Ti3O (R-3c)
functional: MACE-MPA-0 (machine-learned potential)
average volume per atom: 13.6 A^3/atom
lab value: Ti3O (P-31c): volume = 13.72 Å³/atom (diffraction)